Calculations on B3 magnesium sulfide with PBEsol+D3(BJ) yield a Poisson's ratio (Hill average) of 0.360, a longitudinal speed of sound in a polycrystal of 6.521 km/s, a transverse speed of sound in a polycrystal of 3.047 km/s and an elastic Debye temperature of 362.7 K. Calculations on rocksalt indium nitride with r²SCAN yield a Poisson's ratio (Hill average) of 0.255, a longitudinal speed of sound in a polycrystal of 6.309 km/s, a transverse speed of sound in a polycrystal of 3.619 km/s and an elastic Debye temperature of 514.0 K. When InN (P63mc) is measured, the Debye temperature is 660 K (298 K). With GGA-PBEsol, we obtain for cubic RuAl (ruthenium aluminide) [Pm$\bar{3}$m, No. 221] (at the lattice parameters of NiAl) a Poisson's ratio (Hill average) of 0.300, a longitudinal speed of sound in a polycrystal of 7.963 km/s, a transverse speed of sound in a polycrystal of 4.257 km/s and an elastic Debye temperature of 622.1 K. Experimentally, unstrained RuAl (Pm-3m) has a Poisson's ratio of 0.28 (polycrystal, experimental column of Table 8). With GGA-PBEsol, we obtain for cubic CsI (cesium iodide) [Fm$\bar{3}$m, No. 225] a Poisson's ratio (Hill average) of 0.308, a longitudinal speed of sound in a polycrystal of 2.033 km/s, a transverse speed of sound in a polycrystal of 1.071 km/s and an elastic Debye temperature of 93.40 K. Measurements on CsI (CsCl type, Pm-3m) find a longitudinal speed of sound of 2.225 km/s (286 K, Hill average of single-crystal elastic constants, ultrasonic pulse), a transverse speed of sound of 1.276 km/s (286 K, Hill average of single-crystal elastic constants, ultrasonic pulse) and a Debye temperature of 120 K (calorimetric). Measurements on CsI (cubic, Pm-3m) find a Poisson's ratio of 0.27 (293 K, polycrystalline average calculated from single-crystal elastic data). Calculations on MgCu2-type YPt$_2$ with r²SCAN yield a Poisson's ratio (Hill average) of 0.305, a longitudinal speed of sound in a polycrystal of 4.484 km/s, a transverse speed of sound in a polycrystal of 2.377 km/s and an elastic Debye temperature of 298.2 K. Calculations on cubic ZrO$_2$ (zirconia) [Fm$\bar{3}$m, No. 225] with vdW-DF-cx+U yield a Poisson's ratio (Hill average) of 0.311, a longitudinal speed of sound in a polycrystal of 7.969 km/s, a transverse speed of sound in a polycrystal of 4.174 km/s and an elastic Debye temperature of 626.6 K. In experiments on it, the Poisson's ratio is 0.31 (cubic, 298 K). In experiments on ZrO2 (phase not stated), the longitudinal speed of sound is 7020 m/s (ceramic, sample density 5.70 g/cm3) and the transverse speed of sound is 3660 m/s, or 3.66 km/s (ceramic, sample density 5.70 g/cm3). With GGA-PBEsol, we obtain for cubic PdMo$_3$ [Pm$\bar{3}$m, No. 221] a Poisson's ratio (Hill average) of 0.321, a longitudinal speed of sound in a polycrystal of 6.155 km/s, a transverse speed of sound in a polycrystal of 3.162 km/s and an elastic Debye temperature of 427.5 K. Calculations on Ag (silver) with GGA-PBEsol yield a Poisson's ratio (Hill average) of 0.369, a longitudinal speed of sound in a polycrystal of 3.931 km/s, a transverse speed of sound in a polycrystal of 1.793 km/s and an elastic Debye temperature of 235.7 K. Experiment gives it a Poisson's ratio of 0.367 (fcc), a longitudinal speed of sound of 3.6 km/s (approximate), a transverse speed of sound of 1.677 km/s (298 K) and a Debye temperature of 215 K (fcc, 298 K). With GGA-PBE, we obtain for cubic Hf$_4$CN$_3$ [Pm$\bar{3}$m, No. 221] a Poisson's ratio (Hill average) of 0.230, a longitudinal speed of sound in a polycrystal of 6.086 km/s, a transverse speed of sound in a polycrystal of 3.604 km/s and an elastic Debye temperature of 521.0 K. With GGA-PBE, we obtain for 3C-SiC [F-43m] a Poisson's ratio (Hill average) of 0.160, a Vickers hardness (empirical estimate) of 28.23 GPa, a longitudinal speed of sound in a polycrystal of 12.07 km/s, a transverse speed of sound in a polycrystal of 7.678 km/s and an elastic Debye temperature of 1148 K. Experiment gives SiC (F-43m) a Poisson's ratio of 0.16 (beta, ceramic, sintered, about 93% dense), a microindentation hardness of 25.5 GPa (β), a longitudinal speed of sound of 11.2 km/s (cubic) and a Debye temperature of 1200 K (3C, 300 K). Experiment gives SiC (phase not stated) a transverse speed of sound of 7700 m/s (ceramic, hot-pressed). With optB88-vdW, we obtain for cubic PbBa$_3$O [Pm$\bar{3}$m, No. 221] (at the lattice parameters of Sr$_3$PbO) a Poisson's ratio (Hill average) of 0.292, a longitudinal speed of sound in a polycrystal of 4.283 km/s, a transverse speed of sound in a polycrystal of 2.322 km/s and an elastic Debye temperature of 255.6 K. With r²SCAN, we obtain for NiNbMo2 [Fm-3m] (on the lattice of TiNbMo2) a Poisson's ratio (Hill average) of 0.398.